HSE12s predicts that ScCuIn [F-43m] (on the lattice of ScZnIn) has a near-Fermi-level density of states (DOS, window half-width ≈ 0.2 eV) of 0.879 states/eV per atom and an avg. Fermi velocity vF of 3.608 10⁵ m/s.
LDA gives Fe2AlB2 [Cmmm, No. 65] a net spin moment of 0.55 μB/atom. Experiment gives Fe2AlB2 (Cmmm) a saturation moment per atom of 0.5 μB (orthorhombic AlFe2B2 type, powder, SQUID magnetometry).
r2SCAN+D3(BJ) predicts that InGaS3 [Cmc2_1, No. 36] ((010) in-plane biaxial strain of +0.75%) has a strain energy of 1.112 meV per atom and an avg. in-plane stress (+ = tension) of 1.048 GPa.
rigid-ion Morse (force field) predicts that NiSiO3 [R-3] (-2.25% uniaxial strain along [0001]) has a cell volume per atom of 9.0 Å³ per atom.
HSE predicts that In3Al3As2Sb4 [P3m1, No. 156] has an enthalpy of formation of -0.28 eV per atom.
r²SCAN gives R-diniobium pentoxide [C2/m, No. 12] (uniaxially strained by +1% along [010]) a minimum optical phonon frequency ω_min at the Γ point (imaginary modes negative) of 126.7 cm⁻¹, a mean electronic dielectric constant ε∞ of 4.725 and a polarization-averaged long-wavelength refractive index of 2.174. In the lab, unstrained Nb2O5 (B, C2/c) shows a refractive index of 2.64 (at 632.8 nm).
MACE-MPA-0 (machine-learned potential) gives orthorhombic molybdenum monoboride ((100) in-plane biaxial strain of +2.4%) a minimum optical phonon frequency ω_min at the Γ point (imaginary modes negative) of 154.0 cm⁻¹.
GGA-PBEsol gives 3R-silver indium oxide ((11-20) in-plane biaxial strain of -0.8%) a c of 18.67 angstrom, a ρ_calc of 7.282 g cm⁻³, a mean NN distance of 2.077 angstrom, a d_min(Ag–first shell) of 2.047 angstrom, a distance from silver to the furthest atom in its first coordination sphere of 2.047 angstrom and an out-of-plane strain ε⊥ for the (11-20) orientation of 0.791 %. In the lab, unstrained AgInO2 (3-layer polytype, R-3m) shows a = 3.277, c = 18.887 Å (powder XRD).
vdW-DF2 predicts that Al3B2P5 [R3m, No. 160] has a me* of 0.37 m_0.
GGA-PBEsol predicts that BaFeO3 [Pm-3m, No. 221] ((001) in-plane biaxial strain of -2.25%) has a calculated energy band gap of 0.00 eV.
r²SCAN predicts that Li2O (dilithium oxide) [P4_2/mnm, No. 136] has a cell volume per atom of 9.4 Å³ per atom. Measurements on Li2O (Fm-3m) find a volume of 8.26 Å³/atom (diffraction).
r²SCAN predicts that YCuAg [Cmcm] has a ρ_calc of 7.336 g cm⁻³, a mean NN distance of 2.793 angstrom, a unit-cell parameter a of 4.289 angstrom, a cell parameter along the b axis of 9.768 angstrom, a c of 5.626 angstrom and a mean distance d_avg of the 9 nearest atoms from the Cu site of 2.850 angstrom.
HSE gives YPd5Si [P4/mmm, No. 123] a calculated energy band gap of 0.00 eV.
GGA-PBEsol predicts that K3InI4 [I4/mmm, No. 139] (uniaxially strained by +2% along [100]) has a cell volume per atom of 42.7 Å³ per atom.
r²SCAN gives Ga2Sc2AlN5 [R3m, No. 160] (external pressure of 6 GPa) a calculated lowest direct band-gap energy E_dir of 1.792 eV.
r²SCAN gives Fr2NaGaCl5F [I4mm] a total (electronic + ionic) dielectric constant of 9.2.
PET-OMAD-S (machine-learned potential) predicts that B6Sb5P [P31m, No. 157] (sheared by +1.5% between the [11-20] and [0001] axes) has a strain energy of 0.705 meV per atom and a shear stress σs of 0.977 GPa.
GGA-PBEsol gives NaTaN2 [I-42d, No. 122] an elastic stiffness coefficient c33 of 93.55 GPa, an elastic stiffness coefficient c44 of 44.63 GPa, an isotropic Poisson ratio (VRH) of 0.280, a polycrystalline longitudinal elastic wave velocity vl of 4.336 km s⁻¹, a transverse elastic wave velocity in the polycrystal of 2.396 km s⁻¹ and a θD from the mean sound velocity of 318.2 K.
GGA-PBEsol gives Tl3VSe4 [I-43m] (+4.5% biaxial strain in the (111) plane, other dimensions held) (remark: without LO-TO splitting) a highest optical phonon frequency at Γ of 367 cm⁻¹. Measurements on unstrained Tl3VSe4 (I-43m) find a highest zone-centre phonon of 366 cm⁻¹ (at 300 K, by Raman spectroscopy).
WC predicts that AgCu6Si [P-6m2, No. 187] has a near-Fermi-level density of states (DOS, window half-width ≈ 0.2 eV) of 0.303 states/eV per atom.
HSE gives Nb2W2CN3 [Pmm2] a near-Fermi-level density of states (DOS, window half-width ≈ 0.2 eV) of 0.237 states/eV per atom.
PET-OMAD-S (machine-learned potential) gives TaNbPt8 [P4/m, No. 83] an enthalpy of formation of -0.58 eV per atom.
GGA-PBEsol gives Mg4RhZn [P4/mmm] a near-Fermi-level density of states (DOS, window half-width ≈ 0.2 eV) of 0.327 states/eV per atom, a G_Hill of 39.53 GPa, an aggregate Young's modulus Y (VRH) of 97.15 GPa, an elastic stiffness coefficient c11 of 111.7 GPa, an elastic stiffness coefficient c12 of 49.72 GPa and an elastic stiffness coefficient c13 of 45.90 GPa.
vdW-DF2 gives CaCrMnP2 [I-4m2, No. 119] ((100) in-plane biaxial strain of -3%) a near-Fermi-level density of states (DOS, window half-width ≈ 0.2 eV) of 0.489 states/eV per atom, a spin polarization P close to the Fermi level of 7.88 % and a maximum local spin moment of 1.662 Bohr magnetons.